Tersoff (force field) predicts that BeO (beryllia) (P4<sub>2</sub>/mnm) (ε_[110] = -2%, uniaxial) has a lowest zone-center optical phonon frequency (negative if imaginary) of 197.5 1/cm.

optPBE-vdW gives Sr<sub>2</sub>MgTeO<sub>6</sub> (C2/m) a volume of 12.9 Å3/atom.

vdW-DF-C09 predicts that LaAuO2 (R-3m) (at 12 GPa) has a volume of 17.5 Å3/atom.

r2SCAN+D3(BJ) gives α-beryllium dichloride (Ibam) a cell parameter a of 5.144 angstrom, a lattice constant b of 9.683 angstrom, a lattice constant c of 5.201 angstrom, a D<sub>calc</sub> of 2.049 g/cm^3 and an avg. NN distance r<sub>NN</sub> of 2.026 angstrom. As measured, BeCl2 (Ibam) has a = 5.285, b = 9.807, c = 5.227 Å (diffraction, on the paper's own axes) and a density of 1.9 g/cm³ (orthorhombic).

PBEsol predicts that the Ag-La-Zn compound Ag<sub>2</sub>LaZn<sub>3</sub> (P6/mmm) has a resistivity ρ at 300 K of 22.9 μΩ-cm.

r²SCAN gives SrSi2-type barium silicide a volume of 25.5 Å3/atom. As measured, BaSi2 (P-3m1) has a volume of 25.20 Å³/atom (diffraction).

PET-OMAD-S (machine-learned potential) gives the Ta-W compound Ta<sub>2</sub>W<sub>5</sub> (R-3m) a c<sub>44</sub> of 99.22 GPa, a Poisson's ratio (Voigt–Reuss–Hill average) of 0.332, a longitudinal wave velocity of the polycrystalline aggregate of 4.565 km s⁻¹, an aggregate shear-wave velocity V<sub>S</sub> of 2.290 km s⁻¹ and a θ<sub>D</sub>^el of 302.3 K.

PBEsol gives lithium lutetium ruthenium oxide (LiLu<sub>2</sub>RuO<sub>6</sub>) (P2<sub>1</sub>/c) a total magnetic moment per atom of 0.30 μB/atom.